Calculated properties

Crystal; Symmetry; Case; expt.; Functional; Remark; Result
tetragonal iron(II,III) oxide; I4_1/amd, no. 141; Mn replacing Fe (4-fold site), substitution level 1/12; -; DFT-PBE; "not the ground state; doubtful"; "density of states within about 0.4 eV of the Fermi level 0.972 states/eV per atom; net spin moment of the cell 50.33 μB"
tetragonal YScInN3(110) surface; I4mm, no. 107; film thickness 7.0 Å; -; r2SCAN+rVV10; -; ionization potential 3.82 eV
Zr2CoNiIn; Cmmm; -; -; DFT-PBE; -; density of states within about 0.4 eV of the Fermi level 0.737 states/eV per atom
hexagonal LaPd2Zn(10-10) surface; P6_3/mmc, no. 194; film thickness 7.6 Å; -; DFT-PBEsol; -; calculated band gap 0.00 eV
hexagonal TiMoN2(11-20) surface; P-6m2, no. 187; film thickness 5.7 Å; -; r2SCAN+rVV10; doubtful: it includes the strain energy of another functional's geometry; surface energy 3.19 J/m²
molybdenite (molybdenum disulfide); P6_3/mmc, no. 194; I replacing S, 6.25% I substitution; -; PBE+D3(BJ); -; "lattice constant a 3.164 Å; lattice constant c 12.35 Å; mean distance from the doped site to its 3 nearest neighbours 2.787 Å; change in volume per atom 3.361 %"
Ir5CoAl6; Cmmm; neutral Al-on-Ir antisite (site 3 of 3), 36-atom cell; -; DFT-PBE; -; "density of states within about 0.4 eV of the Fermi level 0.302 states/eV per atom; spin polarisation near the Fermi level 16.09 %; net spin moment of the cell 1.606 μB; largest spin moment on one atom 0.698 μB"
tetragonal LaCo2Ge2(101) surface; I4/mmm, no. 139; film thickness 11.4 Å; -; DFT-PBE; -; density of states within about 0.2 eV of the Fermi level 0.909 states/eV per atom
tetragonal hafnium oxide(100) surface; -; film thickness 3.5 Å; -; DFT (LDA); -; surface energy 1.24 J/m²
gallium phosphide; -; neutral Ga vacancy, 32-atom supercell, Ga-rich conditions; -; SevenNet-l3i5 (machine-learned potential); -; defect formation energy 3.02 eV
cubic Ni4MnAl3; Im-3m, no. 229; -; -; SevenNet-l3i5 (machine-learned potential); not the ground state; "shear modulus (Hill average) 35.00 GPa; Young's modulus (Hill average) 98.01 GPa; highest zone-centre vibration of the computed cell 329.9 cm⁻¹; energy of mixing from NiAl and NiMn in the Pm-3m structure 10.85 meV/atom; Poisson's ratio (Hill average) 0.400"
monoclinic Sc2AlIn3N6; C2/m, no. 12; -; -; DFT (LDA); -; volume 11.1 Å³ per atom
titanium nitride(110) surface; -; film thickness 4.5 Å; TiN (Fm-3m): work function = 3.9 eV (device electrode); DFT-PBE; -; work function 3.26 eV
monoclinic ordered W0.5Mo0.5S2; Cm, no. 8; -; W0.5Mo0.5S2 (alloy, P63/mmc): band gap = 1.4 eV (photoluminescence at ambient conditions); GLLB-SC; -; calculated band gap 1.39 eV
trigonal HfTaTe4; P-3m1, no. 164; Zr replacing Hf, substitution level 1/4; -; r2SCAN+D3(BJ); -; density of states within about 0.4 eV of the Fermi level 0.418 states/eV per atom
α-gadolinium(0001) surface; -; film thickness 5.8 Å; -; revPBE; -; net moment 8.15 μB per atom